With r2SCAN meta-GGA, we obtain for Ta5Nb2Te (Pmmm) an atomic volume of 18 Å³/atom. Calculations on InSbSe2 (R-3m) with r2SCAN+rVV10 yield an atomic volume of 27 Å³/atom. With r2SCAN meta-GGA, we obtain for Mg15Pt16 (P4/mmm) (spin polarization neglected) an atomic volume of 16 Å³/atom. With r2SCAN meta-GGA, we obtain for Gd4CuHf2O12 (P-1) an atomic volume of 13 Å³/atom. Calculations on NaLaSe2 (C2/m) with r2SCAN+rVV10 yield an atomic volume of 28 Å³/atom. Calculations on Co8AlTi3TcSi16O51 (P1) with r2SCAN+U+rVV10 yield an atomic volume of 16 Å³/atom. Calculations on La4Sb3N (I-42d) with r2SCAN+rVV10 yield an atomic volume of 31 Å³/atom. Calculations on KBa3Cu8S8 (Pm) with r2SCAN meta-GGA yield an atomic volume of 19 Å³/atom. Experimentally, KLaS2 (R-3m) has a volume of 28.79 Å³/atom (300 K, diffraction). With r2SCAN+rVV10, we obtain for KLaS2 (R-3m) an atomic volume of 29 Å³/atom. With r2SCAN meta-GGA, we obtain for Ti5AlSb3 (P63/mcm) an atomic volume of 18 Å³/atom. Calculations on ScH2Br (R-3m) with r2SCAN meta-GGA yield an atomic volume of 14 Å³/atom. With HSE06+D3, we obtain for Ag2MnWO6 (P-31c) an atomic volume of 12 Å³/atom. Calculations on BaZnIn6 (P4/mmm) with r2SCAN meta-GGA yield an atomic volume of 28 Å³/atom. With r2SCAN+rVV10, we obtain for Mg2Sc2O5 (R-3m) an atomic volume of 11 Å³/atom. With HSE06 hybrid DFT, we obtain for La3Y5Mg4Te4Se12 (Pm) an atomic volume of 31 Å³/atom. Calculations on Zr25Pd3Ge12 (I4/mcm) with r2SCAN meta-GGA yield an atomic volume of 20 Å³/atom.